Calculated properties

VW2NbS8 (space group Pmm2, orthorhombic), -1.5% (010) biaxial strain
functional: PBE+D3(BJ)
remark: doubtful
density of states within about 0.4 eV of the Fermi level: 0.443 states/eV per atom
largest spin moment on one atom: 0.001 μB
spin polarisation near the Fermi level: -1.50 %

SnGeSi4O12 (space group C2, monoclinic), -2.4% (001) biaxial strain
functional: RPBE
remark: doubtful
hole mass (harmonic mean over directions): 4.103 m_e

PbSi5 (space group P3m1)
functional: SevenNet-0 (machine-learned potential)
remark: doubtful: it relaxed to a cell whose proportions differ from the given one's by over 8%
volume: 23.6 Å³/atom

ordered Sn0.5Si0.5O2 (space group F-43m, cubic), at 5 GPa
functional: PET-OMat-S (machine-learned potential)
lowest optical phonon at the zone centre (negative if imaginary): -168.7 cm⁻¹

ordered BaZr0.5Ti0.5O3 (space group P4/mmm, tetragonal), +1% uniaxial strain parallel to [110]
functional: DFT-PBE
mean transverse strain: -0.230 %

ordered In0.25Ga0.25Al0.5N (space group P-42m, tetragonal)
functional: PET-OMAD-S (machine-learned potential)
energy of formation: -0.85 eV/atom

VMn5Co4 (space group P4/mmm, tetragonal)
functional: DFT-PBEsol
remark: doubtful
volume: 11.2 Å³/atom

ScBi (space group Fm-3m, cubic), same cell size and shape as ScSb
functional: PET-OMAD-S (machine-learned potential)
bulk modulus: 83 GPa

AgCuO (space group Cmcm, orthorhombic)
functional: PBE+D3(BJ)
hole mass (harmonic mean over directions): 0.904 m_e

NiCu2Zn (space group P4/mmm, tetragonal), +1.6% (001) biaxial strain
functional: DFT-r2SCAN
density of states within about 0.2 eV of the Fermi level: 0.264 states/eV per atom
mean Fermi velocity: 7.151 10⁵ m/s

Ga3PO7 (space group R3m, rhombohedral), +1% (0001) biaxial strain
functional: GFN1-xTB (tight binding)
energy relative to the unstrained cell: 1.577 meV/atom
mean in-plane stress, positive in tension: 2.133 GPa

ScTe (space group Fm-3m, cubic), same cell size and shape as ScSe
functional: r2SCAN+SOC
computed band gap: 0.00 eV

Pb2BiVO6 (space group P4/mmm, tetragonal), at 2 GPa
functional: PET-OMat-S (machine-learned potential)
remark: not the ground state
volume: 14.5 Å³/atom
expt.: Pb2BiVO6 (Pc) at ambient pressure: volume = 16.36 Å³/atom (diffraction)

ordered Hf0.5Zr0.5S2 (space group Cmmm, orthorhombic), at 4 GPa
functional: DFT-PBEsol
volume: 21.5 Å³/atom

wurtzite BN, -0.75% (0001) biaxial strain
functional: DFT-PBE
volume: 5.9 Å³/atom
expt.: unstrained BN (F-43m): volume = 5.91 Å³/atom (diffraction)

hexagonal Gd2O3, +2.4% uniaxial strain parallel to [0001]
functional: rigid-ion Morse (force field)
volume: 15.1 Å³/atom
expt.: unstrained Gd2O3 (Ia-3): volume = 15.80 Å³/atom (293 K, diffraction)